| Crystal | Space group | Case | Theory | Remark | Result | expt. |
|---|---|---|---|---|---|---|
| WC-type niobium nitride | No. 187 | +1.5% [1-100]/[0001] shear strain | GGA-PBEsol | - | density of states within about 0.2 eV of the Fermi level 0.126 states/eV per atom; energy relative to the unstrained cell 1.754 meV/atom; shear stress 3.516 GPa | - |
| δ-Al3Pd2 | No. 164 | uniaxial strain ∥ [1-100]: +1% | TM | - | computed band gap 0.00 eV | - |
| CS2 | P42/mnm | +2.25% biaxial strain in the (001) plane | LDA | without LO-TO splitting | highest zone-center phonon frequency 1534 cm⁻¹ | unstrained CS2 (Cmce): highest zone-centre phonon 1530 cm⁻¹ (ATR infrared) |
| AlGa2LuNi4 | No. 166 | under biaxial strain of -0.5% in the (10-10) plane | r²SCAN | - | strain normal to the (10-10) plane 0.446 % | - |
| Ag2AuSbTe4 | No. 121 | - | GGA-PBEsol | - | density of states within about 0.2 eV of the Fermi level 0.356 states/eV per atom | - |
| HfNTa2 | No. 36 | - | MACE-MPA-0 (machine-learned potential) | doubtful: it relaxed to a cell whose proportions differ from the given one's by over 8% | formation energy -0.76 eV per atom | - |
| AlMoV2 | No. 131 | uniaxial strain ∥ [110]: -1% | rSCAN | - | computed band gap 0.00 eV | - |
| INiO6Rb | No. 149 | external pressure of 3 GPa | r²SCAN | - | mean electron effective mass 2.95 electron masses | - |